First-principles data

revTPSS predicts that defect chalcopyrite ZnGa2S4 [I-4] has a calculated E_gap of 2.51 eV.
r²SCAN predicts that YIG (Y3Fe5O12) has a bulk modulus of 168 GPa. In experiments on Y3Fe5O12 (Ia-3d), the bulk modulus is 163.1 GPa (garnet, single crystal, 298 K, from single-crystal stiffnesses).
GGA-PBE predicts that CeRh3 [Pm-3m] has a formation energy of -0.61 eV/atom.
vdW-DF-cx gives KEuPSe4 [P21/m] a calculated E_gap of 0.00 eV. When it is measured, the optical gap is 1.88 eV (at an unstated temperature).
PET-OMat (a learned potential that was trained on PBE), at its own relaxed structure and not DFT's predicts that rhombohedral TiF3 [R-3c] (remark: in space group Pm-3m) has a formation energy of -3.33 eV/atom. As measured, it has a formation enthalpy of -1412.1 kJ/mol, or -3.6589 eV/atom (298 K).
PBE0 gives laurite (RuS2) a lattice parameter a of 5.601 Å. Experimentally, it has a = 5.609 Å.
PBE0 predicts that zircon-type GdVO4 has a spin magnetic moment of Gd of 6.89 μB.
HSEsol gives rocksalt LiH a calculated minimum direct band gap of 3.79 eV.
revPBE predicts that perovskite KZnF3 [Pm-3m] has a bulk modulus of 61 GPa. Experiment gives it a bulk modulus of 80 GPa (adiabatic).
r2SCANh predicts that bismuthinite (Bi2S3) [Pnma] (on the r2SCAN+rVV10 structure) has a calculated E_gap of 2.07 eV. As measured, it has a band gap of 1.3 eV (orthorhombic).
vdW-DF3-opt2 gives Heusler Cu2MnIn a volume per atom of 14.5 Å³/atom. Experiment gives Cu2MnIn (Fm-3m) a volume of 14.80 Å³/atom (diffraction).
vdW-DF2 predicts that α-KHF2 has a calculated minimum direct band gap of 6.79 eV.
revPBE+D3 gives HgIn2Se4 [I-4] a volume per atom of 27.9 Å³/atom. Experimentally, HgIn2Se4 (I-4) has a volume of 28.00 Å³/atom (diffraction).
r2SCAN-L predicts that B2 TiNi [Pm-3m] has a net magnetic moment μ of 0.00 Bohr magnetons per atom.
B3LYP gives body-centered cubic Ta a bulk modulus of 200 GPa. In the lab, Ta (Im-3m) shows a bulk modulus of 200 GPa.
rev-vdW-DF2 gives perovskite CaSnO3 a bulk modulus of 151 GPa. Measurements on it find a bulk modulus of 163 GPa.
HSE06+D3 gives Nb2CAs MAX phase a bulk modulus of 251 GPa. In experiments on it, the bulk modulus is 224 GPa (MAX phase).
LAK predicts that Hg7InS6Cl5 [P-1] has a volume per atom of 27.3 Å³/atom. As measured, it has a volume of 25.02 Å³/atom (293 K, diffraction).
HSE06+D3 predicts that HgCl2 [Pnma] has a volume per atom of 27.1 Å³/atom. When HgCl2 (Pnma) is measured, the volume is 27.37 Å³/atom (diffraction).
LAK predicts that Ba3Dy2P4S16 [Pbcn] has a volume per atom of 25.9 Å³/atom. Measurements on it find a volume of 24.72 Å³/atom (293 K, diffraction).
revPBE gives antigorite (Mg48Si34O85(OH)62) an isotropic shear modulus of 32.4 GPa, a Young's modulus of a randomly oriented polycrystal of 79.5 GPa, a Poisson's ratio (polycrystalline average) of 0.228, a C11 of 42.0 GPa, a C12 of 6.6 GPa and a C13 of 9.2 GPa.
HSE06 predicts that CsCl-type PdAl has a formation energy of -1.02 eV/atom. Experiment gives PdAl (phase not stated) a formation enthalpy of -180 kJ/mol, or -0.95 eV/atom.
BEEF-vdW predicts that 2H-SnS2 [P-3m1] has a bulk modulus of 25 GPa. Experiment gives it a bulk modulus of 27.9 GPa.
LAK gives SbAs [R3m] (remark: it relaxed far from the starting structure) a formation energy of 0.01 eV/atom.
rVV10 predicts that YbTe [Fm-3m] has a volume per atom of 31.4 Å³/atom. In experiments on YbTe (Fm-3m), the volume is 32.25 Å³/atom (diffraction).
B3LYP gives Li2ZnGe [F-43m] (on the r2SCAN structure) a calculated minimum direct band gap of 1.39 eV.
r²SCAN predicts that rhombohedral GaF3 has an atomization energy per atom of 4.27 eV/atom. Experimentally, it has a cohesive energy of 4.35 eV per atom (heats of formation).
AM05 predicts that PtAs2 [Pa-3] has an isotropic shear modulus of 92.5 GPa, a Young's modulus of a randomly oriented polycrystal of 231 GPa, a Poisson's ratio (polycrystalline average) of 0.251, a C11 of 325 GPa, a C12 of 69.4 GPa and a C13 of 69.4 GPa.
revPBE predicts that hexagonal CdS (remark: the highest of several in any direction) has a wavenumber of the LO mode at the zone centre of 272 cm^-1. In experiments on it, the zone-centre LO phonon is 304 cm⁻¹ (wurtzite, A1).
GGA-PBE gives ErSi [Cmcm] a volume per atom of 21.0 Å³/atom. When it is measured, the volume is 20.49 Å³/atom (diffraction).
revPBE+D3 predicts that orthorhombic Sb2Se3 [Pnma] has a P-wave velocity of 3.22 km/s, a v_T of 1.82 km/s and a Debye temperature T_D of 203 K. In experiments on it, the Debye temperature is 240 K (80 K).
MACE-MPA-0 (a learned potential that was trained on PBE), at its own relaxed structure and not DFT's predicts that Heusler Ni2HfAl [Fm-3m] has a volume per atom of 14.1 Å³/atom.